When Cr5CsSe8 (No. 12) is calculated with r2SCAN, the shortest Cr nearest-neighbour distance is 2.483 Å and the longest Cr bond length in the first coordination shell is 2.664 Å.
We ran G0W0+BSE on cation-ordered rock-salt NbLi3O4 and found that its Eb^exc of the direct-exciton ground state is 1.326 eV, its photon energy of the first optically allowed exciton resonance is 5.332 eV, its strong-absorption edge at α = 10 × 10⁴ cm⁻¹ is 5.368 eV, its spectral reflectance at 589 nm is 10.57 % and its refractive index at a wavelength of 589 nm is 1.963.
In experiments on unstrained Mn2V2O7 (alpha, triclinic, P-1), the ordered moment is 5.19 μB (single crystal, for Mn, 4 K, single-crystal neutron diffraction refinement). When β-Mn2V2O7 (C2/m) (-1.6% biaxial strain in the (001) plane) is calculated with PBEsol (remark: doubtful: it relaxed to a cell whose proportions differ from the given one's by over 8%), the maximum site-projected spin moment is 3.805 μ_B, the energy relative to the unstrained structure is 2.951 meV atom⁻¹ and the ⟨σ∥⟩ (tension positive) is -2.486 GPa.
We ran rSCAN on RuCrNb2 (No. 225) and found that its formation energy is -0.10 eV per atom.
When La2Hf2O7 (P21) is calculated with r2SCAN (remark: doubtful: two programs disagree under PBEsol), the effective mass of electrons is 2.70 mₑ.
When MgCd5Se2Te4 (P3m1) is calculated with PET-OMat-S (machine-learned potential) (remark: without LO-TO splitting), the maximum zone-center phonon frequency (no LO-TO splitting) is 259 cm⁻¹.
When HgCdBe2Se4 (No. 121) is calculated with PBEsol, the effective mass of electrons is 0.12 mₑ.
When Rb3SiH7 (No. 127) is calculated with PBEsol, the atomic volume is 15.2 Å³/atom.
We ran PBEsol on CoPt3Ni4 (P4/mmm) and found that its electronic DOS in a window of about ±0.2 eV centered on the Fermi energy is 1.394 states/eV per atom, its near-EF spin polarization is -59.26 % and its maximum site-projected spin moment is 1.893 μ_B.
When CoTiN2 (P3m1) is calculated with r2SCAN, the electronic DOS in a window of about ±0.2 eV centered on the Fermi energy is 0.443 states/eV per atom and the mean Fermi velocity ⟨vF⟩ is 3.033 10⁵ m/s.
We ran PET-MAD-S 1.6 (machine-learned potential) on V2NbSb (No. 40) and found that its wavenumber of the lowest-lying optical phonon at the Brillouin zone centre (negative if imaginary) is 97.50 cm⁻¹.
When InCuPdTi (No. 216) is calculated with LAK, the formation energy is -0.32 eV per atom.
We ran PET-OMat-S (machine-learned potential) on AlIn5N4P2 (No. 156) and found that its G_VRH is 32.14 GPa, its Hill Young's modulus EH is 86.25 GPa, its second-order elastic constant C11 is 125.9 GPa, its second-order elastic constant C12 is 66.68 GPa, its second-order elastic constant C13 is 66.44 GPa and its second-order elastic constant C33 is 176.2 GPa.
We ran TASK on Sn3CGe2 (P-4m2) (+1.5% uniaxial strain along [001]) and found that its electronic DOS in a window of about ±0.4 eV centered on the Fermi energy is 0.094 states/eV per atom.
We ran r2SCAN on NiAg2Co2 (No. 107) (remark: doubtful: it relaxed to a cell whose proportions differ from the given one's by over 8%) and found that its net magnetic moment μ is 0.89 μB/atom.
We ran r2SCAN on Ga7P5Sb2 (No. 160) (keeping the In7P5Sb2 lattice) and found that its calculated band gap is 0.00 eV.